DFT results

crystal; space group; system; method; remark; result; observed
Co₁₇Th₂; R3̄m; -; PBEsol; -; net magnetic moment μ 1.21 μB per atom; saturation moment per atom = 1.27 μB (Th2Zn17 type, 0 K)
Cr2CN; R-3m; spins ferromagnetic; PBEsol; -; "lattice parameter a 2.862 angstrom; c-axis lattice parameter 14.10 angstrom; density ρ 6.476 g/cc; ⟨dNN⟩ 2.016 angstrom"; -
PtTaSe₄; C2/m; at 1 gigapascals; PBE+D3(BJ); -; average DOS within approximately ±0.2 eV of the Fermi level 0.558 states/eV per atom; -
ordered NbSSe₀.₅Te₀.₅; P3m1; -; LAK; -; average DOS within approximately ±0.2 eV of the Fermi level 0.936 states/eV per atom; -
GaInNAs; R3m; +3% [112̄0] uniaxial strain, lateral dimensions fixed; PBEsol; -; "⟨dNN⟩ 2.239 angstrom; smallest first-neighbour distance of indium 2.173 angstrom; maximum first-shell bond length around indium 2.173 angstrom"; -
Al₃As₂Sb; P3m1; -; B3LYP; -; theoretical bandgap energy 1.96 eV; -
ordered Ga₀.₅Al₀.₅N; P3m1; ordering with P3m1 symmetry, 12% of pairs unlike; PBEsol; doubtful: it includes the strain energy of another functional's geometry; E − E(P3m1 order, 25% unlike pairs) -0.692 meV per atom; -
YbMg₂SbBi; P3m1; uniaxial strain ε = -0.75% along [0001]; SCAN; -; average volume per atom 28.3 Å³ per atom; -
PtPdSe2S2; -; sheet, -0.8% biaxial strain in its plane; PBEsol; -; CBM depth below vacuum 4.28 eV; -
GdTi3F15; R3m; -; PBE+U; -; max. atomic spin moment ms 6.830 μB; -
iron disilicide (FeSi₂); P4/mmm; uniaxial strain ε = +0.75% along [100]; PBEsol; -; "average DOS within approximately ±0.2 eV of the Fermi level 0.387 states/eV per atom; mean Fermi velocity ⟨vF⟩ 2.291 10⁵ m/s"; -
WPtSe4; P2/m; -; LDA; -; average volume per atom 20.3 Å³ per atom; -
Cd3ZnS4; P-43m; +1% biaxial strain in the (001) plane; PET-OMat-S (machine-learned potential); without LO-TO splitting; highest optical phonon frequency at Γ 279 cm-1; -
Ge₂SbAsTe₅; P3m1; (0001) biaxial strain, ε = +1%; rev-vdW-DF2; -; ε⊥ (normal to the (0001) plane) -0.994 %; -
antimony tritelluride (Sb₂Te₃); -; isolated sheet, ΔL/L0 = +4% along the in-plane direction orthogonal to a shortest lattice vector, other dimensions clamped; HSE06@PBE; -; ionization energy 4.96 eV; -
Ag₂F₃; R3̄c; -; WC; -; average volume per atom 15.3 Å³ per atom; -
ordered W₀.₇₅Mo₀.₂₅Se₀.₅Te₁.₅; Pm; (001) biaxial strain, ε = -1%; PBE+D3(BJ); -; "maximum first-shell bond length around tellurium 2.810 angstrom; ε⊥ (normal to the (001) plane) 1.229 %"; -
RbK2VO3; P213; -; PBE+U; -; max. atomic spin moment ms 0.000 μB; -
HfWS₄; -; isolated sheet, fixed WMoS₄ cell; WC; -; average DOS within approximately ±0.2 eV of the Fermi level 0.457 states/eV per atom; -
AlPtEuGe₂; Imm2; -; MACE-MPA-0 (machine-learned potential); -; "Hill shear modulus 38.67 GPa; modulus of elasticity (Hill average) 100.5 GPa"; -
Ni₅Fe₂Mn₃; P4/mmm; (001) biaxial strain, ε = +1.5%; PBEsol; -; net magnetic moment μ 1.98 μB per atom; -
ordered In₀.₅Ga₀.₂₅Al₀.₂₅Sb; P4̄m2; -; PBEsol; -; ΔEf -0.08 eV per atom; -
iodine trifluoride (IF₃); Cmc2₁; shear strain of +1.5% between the [001] and [010] directions; HSE06@PBE; -; theoretical bandgap energy 3.21 eV; -
CuRb₄PBr₃; P6̄m2; -; RPBE; -; average volume per atom 44.6 Å³ per atom; -
HfGeSiO6; P2; -; PBE; -; effective mass of electrons 0.69 m_e; -
WC-type niobium mononitride; -; -; SCAN; -; average volume per atom 10.8 Å³ per atom; volume = 10.44 Å³/atom (diffraction)
CuAu-ordered AlGaAs2; P-4m2; +0.5% uniaxial strain along [100]; PET-OMAD-S+D3(BJ) (machine-learned potential); -; average volume per atom 22.2 Å³ per atom; -
NiBaS₂; P4/nmm; +2% [110] uniaxial strain, lateral dimensions fixed; PET-MAD-S 1.6 (machine-learned potential); -; "E_strain 3.913 meV per atom; uniaxial stress σ (positive in tension) 2.829 GPa"; -
Co₂Fe₅; Fmmm; (001) biaxial strain, ε = +1.6%; MACE-MPA-0 (machine-learned potential); -; average volume per atom 11.9 Å³ per atom; -
NbAl₂; P6/mmm; -; PBEsol; -; ΔEf -0.23 eV per atom; -
TiW2NbC4; Pmm2; -; SevenNet-l3i5 (machine-learned potential); -; average volume per atom 10.7 Å³ per atom; -
diamond cubic silicon; -; -; PBEsol; -; theoretical direct gap Eg,dir 2.516 eV; smallest direct gap = 3.5 eV (single crystal, approximate)